First-principles data

We ran DFT (r2SCAN) on Cs2Rb3KAt6 (Cm) and found that its volume is 56 A^3/atom.
We ran DFT (r2SCAN) on Mg2Y (Fd-3m) and found that its volume is 26 A^3/atom. In experiments on Mg2Y (P63/mmc), the volume is 25.65 Å³/atom (diffraction).
We ran CHGNet 0.3.0 (machine-learned potential) on Ni5Al3 (Cmmm) (+2% biaxial strain in the (010) plane) (remark: doubtful: it relaxed to a cell whose proportions differ from the given one's by over 8%) and found that its volume is 12 A^3/atom.
We ran HISS on V2Al (Cmcm) (at 9 GPa) and found that its volume is 13 A^3/atom.